1. La2CuInSe5 [Pnma]: r²SCAN bulk modulus 69 GPa
2. BaLaCuTe3 [Pnma]: r2SCAN+rVV10 bulk modulus 37 GPa
3. Ba3Ir4Sn4 [I-43m]: r²SCAN bulk modulus 93 GPa
4. NiCu2Zn [P4/mmm]: r²SCAN bulk modulus 167 GPa
5. La2TaIr3 [R-3m]: r²SCAN bulk modulus 161 GPa
6. C7H7Ag2BrO8S [P-1]: r2SCAN+rVV10 bulk modulus 27 GPa
7. Sc2HfTiN4 [P2/m]: r²SCAN bulk modulus 246 GPa
8. FeSi-type cobalt monosilicide: r²SCAN bulk modulus 247 GPa [lab value: bulk modulus = 207 GPa]
9. PdVS2 [P-6m2]: r²SCAN bulk modulus 118 GPa
10. La2Rh2GeSi [P4mm]: r²SCAN bulk modulus 59 GPa
11. RbEu3F10 [Fm-3m]: r²SCAN bulk modulus 87 GPa
12. Ag7Au3 [C2/m]: r²SCAN bulk modulus 118 GPa
13. Ti4RuS8 [C2/m]: r²SCAN bulk modulus 85 GPa
14. Ti6In2O [Fm-3m]: r²SCAN bulk modulus 136 GPa
15. BaLaMn2O6 [P4/mmm]: r2SCAN+U bulk modulus 174 GPa
16. BiTe2 [C2/m]: r2SCAN+rVV10 bulk modulus 24 GPa
17. YbNi2Si2 [I4/mmm]: r²SCAN bulk modulus 130 GPa
18. SmCoGa4 [Cmcm]: r²SCAN bulk modulus 96 GPa
19. Ta6PtAl [Pm-3]: r²SCAN bulk modulus 216 GPa
20. Y6RhP2Se3 [C2/m]: r²SCAN bulk modulus 81 GPa
21. Ag8In3 [C2/m]: r²SCAN bulk modulus 90 GPa
22. cubic germanium telluride: r2SCAN+rVV10 bulk modulus 54 GPa [lab value: GeTe (R3m): bulk modulus = 49.9 GPa]
23. Ag2HfF6 [P-62m]: r²SCAN bulk modulus 89 GPa
24. Rh5Zn [C2/m]: r²SCAN bulk modulus 250 GPa